Compound & Symmetry & Method & Volume per atom [Å³/atom] & expt. \\
\hline
SnSb2Te4 & R-3m & DFT-HSE06 & 33.1 & volume = 31.94 Å³/atom (diffraction) \\
cubic intermetallic MnFe$_{2}$Pd & Fm$\bar{3}$m & DFT-r2SCAN & 13.4 & - \\
SrSnSe2 & Pm & r2SCAN+rVV10 & 29.4 & - \\
rhombohedral TlIrBr$_{6}$ (thallium iridium bromide) & R$\bar{3}$ & rev-vdW-DF2 & 28.3 & - \\
VReO6 & P1 & DFT-r2SCAN & 13.0 & - \\
trigonal intermetallic LiAg$_{2}$ & P$\bar{3}$m1 & optB86b-vdW & 16.4 & - \\
Ra2Pt & P63mc & DFT-r2SCAN & 49.4 & - \\
cubic MgRhSb (magnesium rhodium antimonide) & F$\bar{4}$3m & DFT-r2SCAN & 19.9 & - \\
monoclinic Ag$_{3}$RbSeTe & C2/m & r2SCAN+rVV10 & 26.0 & - \\
monoclinic KLaPdO$_{3}$ (potassium lanthanum palladium oxide) & C2/m & DFT-r2SCAN & 16.0 & volume = 15.97 Å³/atom (294 K, diffraction) \\
monoclinic DyP$_{2}$Se$_{6}$Tl & P2$_{1}$ & r2SCAN+rVV10 & 25.8 & - \\
Zr2Au & I4/mmm & DFT-r2SCAN & 21.1 & volume = 20.52 Å³/atom (diffraction) \\
Mn2Cu4GaAl & R-3m & DFT-r2SCAN & 12.9 & - \\
Ca3IrCl3 & Pm-3m & r2SCAN+rVV10 & 25.2 & - \\
orthorhombic MnAlSi (manganese aluminum silicide) & Fdd2 & r2SCAN+rVV10 & 12.3 & - \\
orthorhombic intermetallic CaAu & Pnma & DFT-r2SCAN & 25.1 & - \\
orthorhombic intermetallic CaIrSn$_{2}$ & Cmcm & DFT-r2SCAN & 22.2 & - \\
orthorhombic Bi$_{4}$MgNb$_{2}$O$_{12}$ (bismuth magnesium niobium oxide) & Fmm2 & DFT-r2SCAN & 14.0 & - \\
orthorhombic intermetallic Ti$_{3}$Fe$_{3}$CoAl & Pmm2 & DFT-r2SCAN & 12.4 & - \\
C15 LaOs2 & Fd-3m & DFT-r2SCAN & 19.2 & volume = 19.29 Å³/atom (diffraction) \\
rhombohedral Ge$_{3}$MgTe$_{4}$ & R3m & DFT-r2SCAN & 27.4 & - \\
triclinic CClNPbS & P$\bar{1}$ & DFT-r2SCAN & 23.0 & CClNPbS (Pnma): volume = 20.74 Å³/atom (293 K, diffraction) \\
cubic intermetallic LiScPtSn & F$\bar{4}$3m & r2SCAN+rVV10 & 16.9 & - \\
orthorhombic AsCs$_{3}$O$_{4}$ & Fmm2 & DFT-r2SCAN & 23.8 & AsCs3O4 (Pnma): volume = 23.30 Å³/atom (diffraction) \\
tetragonal Rb$_{2}$MnCl$_{4}$ (rubidium manganese chloride) & I4/mmm & r2SCAN+rVV10 & 28.5 & volume = 29.40 Å³/atom (diffraction) \\
monoclinic Na$_{2}$HfF$_{6}$ (sodium hafnium fluoride) & P2$_{1}$/c & DFT-r2SCAN & 13.1 & - \\
rhombohedral SbTe$_{2}$Tl & R$\bar{3}$m & r2SCAN+rVV10 & 33.4 & volume = 32.93 Å³/atom (diffraction) \\
Pt5AgSi & P4/mmm & DFT-r2SCAN & 15.6 & - \\
triclinic Ge$_{2}$SbSe$_{6}$Tl & P1 & DFT-PBEsol & 27.6 & - \\
rhombohedral B$_{2}$O$_{8}$PTa & R3 & DFT-r2SCAN & 15.6 & - \\
tetragonal AsSTh & P4/nmm & r2SCAN+rVV10 & 22.3 & - \\
hexagonal V$_{3}$GaC$_{2}$ (vanadium gallium carbide) & P6$_{3}$/mmc & DFT-r2SCAN & 10.8 & - \\